First-principles data

Within MACE-MPA-0 (machine-learned potential), SbAsTa2O8 (P1, triclinic) is found to have a transverse speed of sound in a polycrystal of 2.540 km/s and an elastic Debye temperature of 350.6 K. Neutral antisite tellurium on the selenium sublattice (site 1 of 2) in Mo2SSe2Te (P3m1, trigonal) (periodic cell with 24 atoms) was studied in PBE0, where its computed widest gap near the Fermi level equals 1.637 eV and its computed gap between filled and empty levels equals 1.637 eV. The (100) surface of HfNi2Si2 (I4/mmm) (5.6 Å film) was studied in revPBE, where its work function equals 4.27 eV. Ir substituting for Rh in Li2RhGa (F-43m) (1 in 8) was studied in r2SCAN, where its lattice constant a equals 5.938 Å, its mean distance from the doped site to its 8 nearest neighbours equals 2.575 Å and its change in volume per atom equals 0.044 %. Platinum replacing nickel in L10 FeNi (12.5% Pt doping, +0.75% biaxial strain in the (001) plane) was studied in PBEsol, where its density of states within about 0.4 eV of the Fermi level equals 0.793 states/eV per atom, its spin polarisation near the Fermi level equals -33.00 %, its net spin moment of the cell equals 25.57 μB and its largest spin moment on one atom equals 2.597 μB. SnRh2 (Pnma, orthorhombic) was studied in PBEsol, where its formation energy equals -0.38 eV/atom. Ga2InAlO6 (R3, rhombohedral) was studied in MACE-MPA-0 (machine-learned potential), where its formation energy equals -2.19 eV/atom. Within PBE, GeSi7 (Cmm2) is found to have a lattice constant a of 3.890 Å, a lattice constant b of 9.500 Å, a lattice constant c of 9.559 Å, a density of 2.531 g/cm³, a mean distance to the nearest neighbour of 2.372 Å and a shortest distance between two atoms other than H of 2.360 Å. When CrSb2 (Pnnm) is measured, a = 6.027, b = 6.874, c = 3.272 Å (diffraction, on the paper's own axes) and the density is 7.25 g/cm³ (loellingite, 80 K). Within PBEsol, CrSb2 (Pnnm) is found to have a lattice constant a of 6.032 Å, a lattice constant b of 6.762 Å, a lattice constant c of 3.143 Å, a density of 7.656 g/cm³, a mean distance to the nearest neighbour of 2.655 Å and a shortest distance between two atoms of 2.655 Å. In3AlGa2P4As2 (Cm, monoclinic) was studied in PBE (remark: doubtful: it includes the strain energy of another functional's geometry), where its energy of mixing from GaAl2P2As and GaIn2P2As in the Cm structure equals 7.174 meV/atom. An isolated sheet of Ag2ReCl6 (R-3, rhombohedral) (number of layers: 1) was studied in rev-vdW-DF2, where its magnetic moment equals 0.33 μB/atom. Within MACE-MPA-0 (machine-learned potential), Hf4Zr4SiCN6 (P2/m) is found to have a shear modulus (Hill average) of 114.2 GPa, a Young's modulus (Hill average) of 293.0 GPa, a highest zone-centre vibration of the computed cell of 509.3 cm⁻¹, a Poisson's ratio (Hill average) of 0.282, a longitudinal speed of sound in a polycrystal of 6.223 km/s and a transverse speed of sound in a polycrystal of 3.426 km/s. Experimentally, Al2Fe (I4/mmm) has a = 3.031, c = 8.496 Å (powder XRD). C11b Al2Fe was studied in PBEsol, where its lattice constant a equals 2.971 Å and its lattice constant c equals 8.478 Å. In the lab, TiC (Fm-3m) shows a mean surface energy of 1.19 J/m² (face). Within PET-OMAD-S (machine-learned potential), rock-salt titanium carbide(001) (Fm-3m, cubic) (4.3 Å thick film) is found to have a surface energy of 2.00 J/m2. Within PET-OMat-S (machine-learned potential), CuAl (P4/mmm, tetragonal) is found to have a bulk modulus of 111 GPa. Within Stillinger-Weber (force field), beta-mercury sulfide(110) (6.2 Å thick film) is found to have a surface energy of 0.66 J/m2. Within PBEsol+D3(BJ), silver bismuth sulfide(11-20) (R-3m, rhombohedral) (6.2 Å thick film) (remark: doubtful: it includes the strain energy of another functional's geometry) is found to have a surface energy of 0.60 J/m2. Within PBE0@PBE, the (11-20) surface of GaAlN2 (P3m1) (4.8 Å film) is found to have an ionization potential of 6.69 eV. Within PBEsol, a neutral missing barium atom in tetragonal barium titanate (P4mm, tetragonal) (30-atom supercell, elemental reference states) is found to have a formation energy of 9.18 eV. fluorite cadmium fluoride(110) (21.0 Å thick film) was studied in LDA (remark: doubtful: it includes the strain energy of another functional's geometry), where its surface energy equals 0.81 J/m2. TiBrCl3 (P1, triclinic) was studied in PBE+D3(BJ), where its volume equals 25.9 Å³/atom. Within r2SCAN, NbTi2CN2(010) (Imm2, orthorhombic) (6.4 Å thick film) is found to have a mean distance to the nearest neighbour of 2.082 Å, a distance between the film's outermost nuclei of 4.494 Å and a shortest distance between two atoms of 2.008 Å. Within HSE06@PBE, a sheet of Ga2SeS is found to have a computed band gap of 2.92 eV. In experiments on Ag2Te (P21/c), the volume is 22.61 Å³/atom (diffraction). β-Ag2Te (P21/c) was studied in PET-OMat-S (machine-learned potential), where its volume equals 23.5 Å³/atom. Within PBE+D3(BJ), rubidium bromide(110) (Pm-3m, cubic) (16.8 Å thick film) is found to have an ionization potential of 5.24 eV. Within PBE+D3(BJ), neutral antisite tin on the bismuth sublattice in Bi2SnSb2Te7 (P-3m1, trigonal) (36-atom supercell, elemental reference states) is found to have a formation energy of 0.10 eV. GeSi3O8 (Immm, orthorhombic) was studied in PBE+D3(BJ), where its computed band gap equals 3.67 eV. Within MACE-MPA-0 (machine-learned potential), Y3LiS3Se2 (P-62m, hexagonal) is found to have a formation energy of -1.50 eV/atom. Within PBEsol, NiTiSi2(001) (Pmmn, orthorhombic) (14.5 Å thick film) is found to have a density of states within about 0.2 eV of the Fermi level of 0.594 states/eV per atom. Within PBEsol, titanium aluminide(010) (C2/m, monoclinic) (7.3 Å thick film) is found to have a surface energy of 2.05 J/m2. As measured, GaN (P63mc) has an ionisation energy of 7.5 eV (p-type; sum of electron affinity and band gap). gallium nitride(11-20) (R-3m, rhombohedral) (9.4 Å thick film) was studied in PBEsol, where its ionization potential equals 4.38 eV. VNb4Ta3N8 (Cm, monoclinic) was studied in r2SCAN, where its lattice constant a equals 16.23 Å, its lattice constant b equals 2.927 Å, its lattice constant c equals 7.626 Å, its density equals 10.58 g/cm³, its mean distance to the nearest neighbour equals 2.187 Å and its β of the conventional cell equals 111.0 °.